Simulation summary

In experiments on NbNi3 (Pmmn), the formation enthalpy is -130 kJ/mol (give or take 0.049, by calorimetry). We ran GGA-PBEsol on cubic NbNi3 in Pm-3n and found that its energy of formation is -0.25 eV/atom.

When monoclinic RbPBr6 in C2/m (ε_biax = +1.5% in the (001) plane) is calculated with HSE06, the calculated band gap is 1.57 eV.

We ran r²SCAN on trigonal K6OTe2 in P-3m1 and found that its energy of formation is -1.23 eV/atom.

We ran revTPSS on tetragonal SrMgGa3 in I-4m2 and found that its volume is 21.6 Å³/atom.

We ran r²SCAN on cubic ScCo2Al in Fm-3m and found that its lowest optical phonon at the zone centre (negative if imaginary) is 234.3 cm⁻¹.

When triclinic W8NbMo in P-1 (ε_biax = -3% in the (001) plane) is calculated with r²SCAN, the lowest optical phonon at the zone centre (negative if imaginary) is 141.5 cm⁻¹.

When tetragonal Sr2CdO3 in I4/mmm is calculated with AM05, the calculated smallest direct gap is 1.753 eV.

We ran r²SCAN on K3Mg2F7 in I4/mmm (remark: without LO-TO splitting) and found that its top optical phonon is 491 cm-1.

We ran GGA-PBEsol on trigonal MgZn2S2Te in P3m1 and found that its bulk modulus is 60 GPa.

We ran HSE06 on PbSWO6 in P3 and found that its calculated smallest direct gap is 4.369 eV, its hole mass (harmonic mean over directions) is 2.637 m_e, its shear modulus (Hill average) is 20.51 GPa, its Young's modulus (Hill average) is 52.35 GPa, its elastic constant C11 is 86.70 GPa and its elastic constant C12 is 37.11 GPa.

When tetragonal AgCu2Ga in P4/mmm is calculated with r²SCAN (remark: doubtful: differences from other cells or methods may come from unequal k-meshes, smearings or other settings), the lowest optical phonon at the zone centre (negative if imaginary) is 78.77 cm⁻¹.

When tetragonal In2GaAsBi2 in I-4m2 (cell parameters taken from In2GaAsSb2) is calculated with PET-MAD-S 1.6 (machine-learned potential) (remark: without LO-TO splitting), the top optical phonon is 213 cm-1.

When LuYTa2O8 in P2 is calculated with vdW-DF-cx, the volume is 12.0 Å³/atom.

When tetragonal Ga4BSb5 in I-4 is calculated with GGA-PBEsol, the hole mass (harmonic mean over directions) is 0.066 m_e, the shear modulus (Hill average) is 37.66 GPa, the Young's modulus (Hill average) is 93.24 GPa, the elastic constant C11 is 101.8 GPa and the elastic constant C12 is 33.77 GPa.

When trigonal HfV2S4Se2 in P-3m1 (cell parameters taken from TiV2S4Se2) is calculated with HSE06, the net moment is 0.22 μB/atom.

We ran GGA-PBEsol on orthorhombic CaSbNO2 in Ima2 and found that its energy of formation is -1.39 eV/atom.

We ran r²SCAN on cubic Li2PtSb in F-43m and found that its volume is 15.7 Å³/atom.

We ran rSCAN on cubic NbCoSi in F-43m and found that its volume is 14.6 Å³/atom.

When cubic RuPtGaGe in F-43m is calculated with GGA-PBEsol (remark: doubtful: the cell is unstable against strain in DFT), the elastic constant C11 is 152.9 GPa, the elastic constant C12 is 231.6 GPa and the elastic constant C44 is 49.89 GPa.

We ran GGA-PBEsol on trigonal ScGaAl2N4 in P3m1 (6 GPa) and found that its lowest optical phonon at the zone centre (negative if imaginary) is 108.5 cm⁻¹, its mean lattice thermal conductivity at 300 K is 72.90 W/(m K), its lattice thermal conductivity across the c axis at 300 K is 92.96 W/(m K), its lattice thermal conductivity along the c axis at 300 K is 32.78 W/(m K) and its mean lattice thermal conductivity at 300 K with a single isotope of each element is 74.71 W/(m K).

When NaBaBi in F-43m is calculated with vdW-DF-C09, the elastic constant C44 is 6.49 GPa, the Poisson's ratio (Hill average) is 0.342, the longitudinal speed of sound in a polycrystal is 2.643 km/s, the transverse speed of sound in a polycrystal is 1.294 km/s and the elastic Debye temperature is 124.9 K.

When K2CdSiS4 in I-42m is calculated with BEEF-vdW, the lowest optical phonon at the zone centre (negative if imaginary) is 67.14 cm⁻¹.

We ran GGA-PBEsol on tetragonal EuPdGe3 in I4mm (cell parameters taken from EuNiGe3) and found that its density of states within about 0.2 eV of the Fermi level is 0.598 states/eV per atom, its spin polarisation near the Fermi level is 46.36 % and its largest spin moment on one atom is 6.719 μB.

When tetragonal ZrMn2As2 in I4/mmm is calculated with r²SCAN, the volume is 16.6 Å³/atom.

We ran GGA-PBEsol on LiLu2NbO6 in R3 and found that its calculated band gap is 3.79 eV.

When TiPd2Zn in I4/mmm is calculated with HSE06 (remark: doubtful: it includes the strain energy of another functional's geometry), the energy of formation is -0.74 eV/atom.

We ran GFN1-xTB (tight binding) on rhombohedral In4NP2As in R3m and found that its elastic constant C44 is 9.00 GPa, its Poisson's ratio (Hill average) is 0.380, its Vickers hardness (empirical estimate) is 2.397 GPa, its longitudinal speed of sound in a polycrystal is 3.977 km/s, its transverse speed of sound in a polycrystal is 1.750 km/s and its elastic Debye temperature is 202.7 K.

We ran BLYP on Zr6BSi2 in P-62m (remark: doubtful: it includes the strain energy of another functional's geometry) and found that its energy of formation is -0.52 eV/atom.

We ran rVV10 on monoclinic Bi2Se2IBr in Pm (uniaxially strained by +1.6% along [001]) and found that its lowest optical phonon at the zone centre (negative if imaginary) is 37.34 cm⁻¹.

When orthorhombic ordered Sn0.75Ge0.25O2 in Immm is calculated with r2SCAN+rVV10 (remark: doubtful: it includes the strain energy of another functional's geometry), the energy of formation is -1.94 eV/atom.

Experimentally, MoNi3 (Pmmn) has a volume of 11.90 Å³/atom (diffraction). We ran MACE-MPA-0 (machine-learned potential) on D022 MoNi3 and found that its volume is 12.0 Å³/atom.

When orthorhombic manganese dioxide in Pnnm is calculated with r²SCAN, the net moment is 0.00 μB/atom.